Computed values

crystal & symmetry & case & functional & remark & result & experiment \\
\hline
tetragonal Ga2TeSe4 & I4/m & - & PBEsol & - & electron effective mass m* 0.20 m_0 & - \\
(100)-oriented CuAl2-type FeGe2 surface & - & 5.8-Å-thick slab & PBEsol & - & calculated band gap 0.00 eV & bulk FeGe2 (I4/mcm): band gap = 0 eV (metallic, no gap) \\
tetragonal Mn2Fe3Pt2Ni3 & P4mm & - & r²SCAN+rVV10 & not the ground state & mean density of states in a window of roughly ±0.4 eV centred on EF 0.718 states/eV per atom; spin polarisation near the Fermi level -56.44 %; maximum local spin moment 4.070 Bohr magnetons & - \\
Hg8Zn4Se6Te3S3 & Cm & - & r²SCAN & - & ρ_calc 7.055 g cm⁻³; average nearest-neighbor distance 2.542 angstrom; a-axis length 42.97 angstrom; cell parameter along the b axis 4.270 angstrom; lattice parameter c 7.334 angstrom; angle β between the conventional lattice vectors a and c 99.53 deg & - \\
(100)-oriented tetragonal BaLaS2F surface & P4/nmm & 6.3-Å-thick slab & r²SCAN & - & surface energy σ 0.82 J m-2 & - \\
Zr4PtGa3 & Pmm2 & - & BEEF-vdW & - & mean density of states in a window of roughly ±0.4 eV centred on EF 0.762 states/eV per atom & - \\
(11-20)-oriented trigonal Y3Sb2S surface & P-3m1 & 12.5-Å-thick slab & HSE06 & - & mean density of states in a window of roughly ±0.2 eV centred on EF 0.273 states/eV per atom & - \\
HfIrCoIn & F-43m & - & PBEsol & - & frequency of the lowest Γ-point optical mode (negative values denote imaginary frequencies) 147.9 cm^-1 & - \\